[GFN1-xTB (tight binding)] GeBi2Te4 [R-3m] (remark: without LO-TO splitting): highest phonon wavenumber at q = 0 (without LO–TO splitting) = 180 1/cm [experiment: highest zone-centre phonon = 152 cm⁻¹ (single crystal, 300 K, Raman scattering)]
[HSE12] La1 S4 Sc3 [Pm-3m], (001) plane strained biaxially by +1.5%: lowest Γ-point phonon frequency excluding acoustic modes (imaginary reported as negative) = 89.38 1/cm
[DFT (r2SCAN)] Nb2 Rh3 V1 [P4/mmm]: lowest Γ-point phonon frequency excluding acoustic modes (imaginary reported as negative) = 80.75 1/cm
[DFT (PBEsol)] Ba2 O6 Sn1 Ti1 [Fm-3m]: lowest Γ-point phonon frequency excluding acoustic modes (imaginary reported as negative) = 120.6 1/cm, average lattice thermal conductivity at 300 K = 7.011 W/(m K), κ_l,avg (300 K, no isotope scattering) = 7.069 W/(m K)
[r2SCAN+SOC] Au1 Cu3 Zn4 [P4/mmm]: enthalpy of formation = -0.13 eV per atom
[r2SCAN+D3(BJ)] Ga3Al3TeSe2S3 [P31m], -1% biaxial strain in the (0001) plane: a-axis length = 6.384 angstrom, unit-cell edge length c = 8.139 angstrom, crystallographic density D_x = 3.883 g/cm³, avg. NN distance r_NN = 2.395 angstrom, shortest Al nearest-neighbour distance = 2.336 angstrom, longest center-to-vertex distance in the Al coordination polyhedron = 2.471 angstrom
[DFT (LDA)] Al2 Ru1 Sc3 [P4/mmm]: electronic DOS in a window of about ±0.4 eV centered on the Fermi energy = 0.419 states/eV per atom
[PET-MAD-S 1.6 (machine-learned potential)] C2 Ga1 Sn1 V4 [P-6m2]: lowest Γ-point phonon frequency excluding acoustic modes (imaginary reported as negative) = 88.62 1/cm
[r2SCAN+SOC] Hf1 In2 Pd1 [P4/mmm]: mean atomic volume = 19.4 A^3/atom
[hybrid DFT (HSE06)] Cd4 Hg1 S1 Se4 [R3m], (0001) plane strained biaxially by +1.6%: out-of-plane strain ε_⊥ for the (0001) orientation = -1.313 %
[r2SCAN+rVV10] Al4 N1 P3 [Amm2]: mean atomic volume = 17.5 A^3/atom
[TM] Lu1 N2 V1 [P6_3/mmc], using the LuNbN2 cell parameters (remark: doubtful: the gap is so narrow that the bands may be crossed or inverted): calculated lowest direct bandgap = 0.335 eV
[HSE06+D3(BJ)] Hf2 S1 Se5 Ti1 [Cm] (remark: doubtful: it includes the strain energy of another functional's geometry): enthalpy of formation = -1.47 eV per atom
[DFT (PBEsol)] In3GaAsBi3 [R3m]: elastic stiffness coefficient c44 = 14.92 GPa, polycrystalline Poisson's ratio ν (Hill average) = 0.331, speed of sound (longitudinal, polycrystalline) = 2.980 km/s, polycrystalline shear wave velocity = 1.496 km/s, elastic Debye temperature θ_D = 154.5 K
[M06-SX] Ga1 In2 Sb3 [Imm2]: calculated lowest direct bandgap = 0.428 eV
[r2SCAN+SOC] V2CGe [P63/mmc], +2.25% shear strain between [1-100] and [11-20]: electronic DOS in a window of about ±0.2 eV centered on the Fermi energy = 0.601 states/eV per atom, E(ε) − E(0) = 1.683 meV atom⁻¹, shearing stress = 2.039 GPa